Computed values

With r²SCAN, we obtain for cubic perovskite BaMoO3 (#221) ((110) plane strained biaxially by +2%) a calculated band gap of 0.00 eV.

With HSE03, we obtain for rock-salt HgSe (Fm-3m) a calculated band gap of 0.00 eV. As measured, HgSe (F-43m) has a band gap of 0.0 eV (zero-gap material).

With HSE06, we obtain for half-Heusler HfNiSi (+2.25% strain along [001], no Poisson relaxation) a calculated band gap of 0.79 eV.

Calculations on ZrSiO4 (P21) (on the lattice of GeSiO4) with HSEsol yield a calculated band gap of 6.62 eV. In experiments on unstrained ZrSiO4 (I41/amd), the band gap is 7.1 eV (estimate from synchrotron-excited luminescence spectra).

Calculations on Sr2Hg4TlIn (#166) (uniaxial strain ε = -3.6% along [0001]) with r²SCAN yield a calculated band gap of 0.00 eV.

With WC, we obtain for NbWAl6 (#65) a calculated band gap of 0.00 eV.

With PBEsol, we obtain for Sc3GaN4 (Pm-3m) a calculated band gap of 0.00 eV.

Calculations on CuGaSeTe (#9) ((100) plane strained biaxially by +2%) with mBJ yield a calculated band gap of 0.65 eV. In experiments on CuGaSeTe (I-42d), the band gap is 1.4 eV (film, optical transmittance and reflectance).

Calculations on a free-standing 2D crystal of cobaltous chloride (CoCl2) (uniaxially strained by +4% along a shortest lattice vector, transverse dimensions unchanged) with r²SCAN yield a calculated band gap of 1.61 eV.

Calculations on a free-standing 2D crystal of GeSb2Se4 (-2% in-plane uniaxial strain perpendicular to the shortest lattice vector) with LDA (remark: doubtful: the gap is so narrow that the bands may be crossed or inverted) yield a calculated band gap of 0.06 eV.

Calculations on anhydrous lithium hydroxide (LiOH) (#160) (uniaxial strain ε = -3% along [0001]) with HSE03 yield a calculated band gap of 6.48 eV.

With HSE06@PBE, we obtain for SnGeSi2O8 (#10) (uniaxial strain ε = +1% along [010]) a calculated band gap of 3.94 eV.